First-principles data

[PET-OMAD-S (machine-learned potential)] MgCdZn4Se2Te4 in C222: shear modulus (Hill average) = 19.56 GPa, Young's modulus (Hill average) = 51.67 GPa, highest zone-centre vibration of the computed cell = 284.0 cm⁻¹, energy of mixing from CdZn2SeTe2 and MgZn2SeTe2 in the I-4m2 structure = -0.051 meV/atom, Poisson's ratio (Hill average) = 0.321, longitudinal speed of sound in a polycrystal = 3.735 km/s
[PBEsol] ZnAgHf4 in P4/mmm (remark: without LO-TO splitting): top optical phonon = 174 cm⁻¹
[rVV10] Cd2MnI5Cl in Cm, -3% uniaxial strain along [100]: volume = 34 Å³ per atom
[optB86b-vdW] Zn3STe2 in Cc: hole mass (harmonic mean over directions) = 0.249 m_e
[PBEsol] CsCl-type cesium hydride in Pm-3m: volume = 26 Å³ per atom [measured: CsH (Fm-3m): volume 32.40 Å³/atom (diffraction)]
[PET-OMAD-S (machine-learned potential)] Sr2AgHg in Amm2: volume = 31 Å³ per atom
[HSE06+D3(BJ)] BiSbTe2S in P2/m: computed band gap = 0.3 eV
[r2SCAN] MgHg2Se2Te in I-4m2: volume = 30 Å³ per atom
[evGW@r2SCAN] Sr5Se4Te in Immm, on the lattice of Ba5Se4Te: computed band gap = 3.8 eV
[r2SCAN] CdLa3O in Pm-3m, +1% uniaxial strain along [110]: lowest optical phonon at the zone centre (negative if imaginary) = 63.27 cm⁻¹
[r2SCAN] A15 V3Au in Pm-3n, +1.6% biaxial strain in the (110) plane, other dimensions held: lowest optical phonon at the zone centre (negative if imaginary) = 79.25 cm⁻¹
[r2SCAN] Cr3Si-type PtTi3: resistivity at 300 K = 92 μΩ cm
[PBEsol] dimanganese nitride in P6_3/mmc, at 4 gigapascals: density of states within about 0.2 eV of the Fermi level = 0.841 states/eV per atom
[HSE06] TaCo2Al in Fm-3m, -2.25% biaxial strain in the (001) plane: computed band gap = 0.0 eV
[MACE-MPA-0 (machine-learned potential)] strontium superoxide in C2/c (remark: doubtful: it relaxed to a cell whose proportions differ from the given one's by over 8%): energy of formation = -1.3 eV per atom
[r2SCAN+D3(BJ)-ATM] YFI2 in P6_3/mmc: computed smallest direct gap = 3.002 eV
[LDA] Zn2Cd4Se3STe2 in C2 (remark: doubtful: it includes the strain energy of another functional's geometry): energy of mixing from Cd2ZnS2Te and Cd2ZnSe2Te in the I-4m2 structure = 1.405 meV/atom
[HSE06] Mo3Ti3Ge2Si in P-62m: density of states within about 0.4 eV of the Fermi level = 0.514 states/eV per atom
[PBEsol] SrLaO4 in Cm, +2.25% biaxial strain in the (100) plane, other dimensions held: lowest optical phonon at the zone centre (negative if imaginary) = 97.99 cm⁻¹
[Stillinger-Weber (force field)] Cd6S5Se in C222: bulk modulus = 60 GPa
[PBEsol] AlCuBaSi2 in I-4m2, uniaxial [001] strain of +1.6%: density of states within about 0.2 eV of the Fermi level = 0.267 states/eV per atom, energy relative to the unstrained cell = 1.607 meV/atom, uniaxial stress, positive in tension = 1.514 GPa
[r2SCAN] ZnMg5O6 in P-3m1, under biaxial strain of +0.75% in the (0001) plane: strain normal to the (0001) plane = -0.312 %
[LDA] smithsonite (zinc carbonate): energy of formation = -1.9 eV per atom [measured: formation enthalpy -194.2 kcal/mol (precipitated)]
[PBEsol] RuCu3Al2 in Cmmm, on the lattice of NiCu3Al2 (remark: without LO-TO splitting): top optical phonon = 374 cm⁻¹